| Formula | Space group | Case | Theory | Remark | Result | experiment |
|---|---|---|---|---|---|---|
| Ca₃Cu₂P₂S | R3̄m | - | r2SCAN+rVV10 | - | formation enthalpy -1.37 eV atom⁻¹ | - |
| Rb₂CF₆ | P4̄2₁m | - | DFT (r2SCAN) | - | net magnetic moment μ 0.00 Bohr magnetons per atom | - |
| GaSnO₃Cl | R3̄ | - | r2SCAN+rVV10 | - | electron band mass 0.47 m₀ | - |
| tetragonal dimolybdenum nitride | - | (105) surface plane | DFT (r2SCAN) | - | E_surf 2.42 J m-2 | - |
| ordered Na₀.₅Li₀.₅MgCl₃ | C2/m | - | r2SCAN+rVV10 | - | stabilisation energy of the self-trapped hole relative to the delocalised hole 0.90 eV; single-particle level of the hole polaron measured from the VBM 2.53 eV | - |
| CaPb(OH)₄ | P2/m | (001) surface plane | r2SCAN+rVV10 | - | E_surf 0.34 J m-2 | - |
| MgAl₆SiC₄O₄ | Pm | - | DFT (r2SCAN) | - | formation enthalpy -1.48 eV atom⁻¹ | - |
| cation-first Ga₂AsSb/InAs interface with InAs under +0.6% strain | - | - | VASP (PBE) | positive if it keeps its carrier in the second material | valence band discontinuity -0.392 eV; conduction band edge discontinuity at the interface 0.168 eV | - |
| lanthanum platinum silicide LaPtSi₃ | I4mm | (103) surface plane | DFT (r2SCAN) | - | E_surf 1.26 J m-2 | - |
| sodium tungsten phosphide NaW₂P₃ | P6₃/mmc | (0001) surface plane | DFT (PBE) | - | E_vac − EF 2.11 eV | - |
| rubidium germanium chloride | R3m | - | r2SCAN+rVV10 | - | formation enthalpy -1.53 eV atom⁻¹ | - |
| NdPaN₂Se | P2/m | - | hybrid DFT (HSE06) | 4f levels left out | theoretical direct gap Eg^dir 2.24 eV | - |
| 4-coordinated vacancy neighboring one dopant atom in Ti-doped polar HfO₂ for Δμ(O) = −3 eV | - | - | VASP (PBEsol, Makov-Payne) | - | relaxation energy (1st e⁻) 1.01 eV; optical trap energy of the first electron 2.88 eV | - |
| K3MgH5 | P4/mmm | - | DFT (r2SCAN) | - | formation enthalpy -0.34 eV atom⁻¹ | - |
| Si: silicon with 1 B and 2 Sb added, and 2 Si removed, structure ad8c64 | - | - | Our DFT code (PBEsol) | - | E − E_initial 0.40 eV | - |
| Be2(BO3)(OH) | P21 | - | r2SCAN+rVV10 | - | V/N 8.1 Å³ per atom | Be2(BO3)(OH) (Pbca): volume 8.26 Å³/atom (diffraction) |